{"compound": "GeSiCSn(11-20) surface", "space_group": "P3m1", "system": "5.6 Å thick film", "method": "PBEsol", "vacuum work function [eV]": 4.96}
{"compound": "YInO3", "space_group": "R32", "system": "P-for-O substitution (site 1 of 2), 1 out of 18", "method": "HSE06@PBE", "remark": "doubtful", "computed largest Eg near the Fermi energy [eV]": 1.043, "observed": "undoped YInO3 (P63cm): band gap 3.8 eV (powder, diffuse reflectance edge)"}
{"compound": "MgZn3S3Se", "space_group": "R3m", "system": "Ga-for-Zn substitution (next to 4 S), 1 out of 12", "method": "PBEsol", "lattice constant a [Å]": 3.915, "length of lattice vector c [Å]": 38.17, "average of the 4 shortest interatomic distances from the doping site [Å]": 2.440, "per-atom volume change ΔV/V0 [%]": 1.363}
{"compound": "CuScSe2", "space_group": "I-42d", "method": "PBE", "remark": "doubtful: it includes the strain energy of another functional's geometry", "formation enthalpy [eV per atom]": -0.96}
{"compound": "VRuO4", "space_group": "P21/c", "system": "(010) surface, 7.1 Å film", "method": "LDA", "mean NN distance [Å]": 1.831, "z_max − z_min of the slab's atomic positions [Å]": 6.338, "separation of the closest pair of atoms [Å]": 1.696}
{"compound": "NbWS4", "space_group": "P-6m2", "system": "neutral Nb-on-W antisite defect, pure-element reservoirs, 24-atom supercell", "method": "PBE+D3(BJ)", "formation energy [eV]": -0.70}
{"compound": "SrPbTi2O6", "space_group": "Amm2", "system": "neutral O vacancy (site 2 of 4), 30 atoms per supercell", "method": "PBEsol", "mean outward relaxation of the nearest neighbours around the defect [Å]": 0.116, "maximum host-atom displacement [Å]": 0.238}
{"compound": "In3As2Sb", "space_group": "P3m1", "system": "neutral As vacancy (site 1 of 2), 24-atom cell, from the pure elements", "method": "LDA", "remark": "doubtful: it includes the strain energy of another functional's geometry", "formation energy [eV]": 2.26}